{"formula": "cubic perovskite lead metastannate", "case": "at 2.5 GPa", "xc": "GW (G₀W₀@PBE)", "theoretical band gap [eV]": 2.85, "expt.": "PbSnO3 (Fd-3m) at ambient pressure: band gap = 2.8 eV (powder, UV-vis diffuse reflectance)"}
{"formula": "hexagonal tungsten diphosphide", "sg": "P6_3/mmc, #194", "xc": "SCAN", "remark": "doubtful: so small a gap may close between the k-points", "theoretical band gap [eV]": 0.09, "expt.": "WP2 (Cmc21): band gap = 0 eV (a metal, no gap)"}
{"formula": "Hf2Pt2Se3S5", "case": "nanosheet, +0.75% biaxial strain in its plane", "xc": "HSE06@PBE", "theoretical band gap [eV]": 1.67}
{"formula": "rhombohedral InBN2", "sg": "R32, #155", "case": "at 12 GPa", "xc": "HSE06 hybrid DFT", "theoretical band gap [eV]": 0.00}